DFT results

| Formula | Space group | experiment | Theory | Remark | Result |
|---|---|---|---|---|---|
| CrGa2S4 | I-4 | - | r²SCAN | - | K_0 44 GPa |
| (331)-oriented Ti2Nd2O7 pyrochlore surface | - | - | r²SCAN | - | E_surf 1.08 J m⁻² |
| IrOsVMg | F-43m | - | r²SCAN | - | V/N 13.9 Å³/atom |
| MoZr2Y12NaO24 | R-3 | - | r²SCAN | the magnetic order is undecided | magnetization M 0.07 μB/atom |
| IrCaO3 | P21/c | IrCaO3 (Cmcm): saturation moment per atom 0.008 μB (polycrystal, 5 K, SQUID magnetometry) | r²SCAN | - | largest local moment 0.27 μB; μ_0M 0.00 T; Fermi-level spin polarization magnitude 0.00 %; E(lowest non-FM order) − E(FM) -6 meV per magnetic atom |
| ZnCuNi2 | P4/mmm | - | r²SCAN | - | crystal density 9.09 g/cc; decomposition energy ΔE_d (compound minus competing phases) 28 meV per atom; atomization energy per atom 3.77 eV atom⁻¹; DOS at the Fermi level 0.62 per eV per atom |
| (0001)-oriented Sn4Pb2HgIr5 surface | P-3m1 | - | r²SCAN | - | E_surf 0.25 J m⁻² |
| ZnCd3O4 | R32 | ZnCd3O4 (alloy, Fm-3m): optical gap 2.8 eV | DD-RSH-CAM with spin-orbit coupling | - | theoretical band gap 2.89 eV |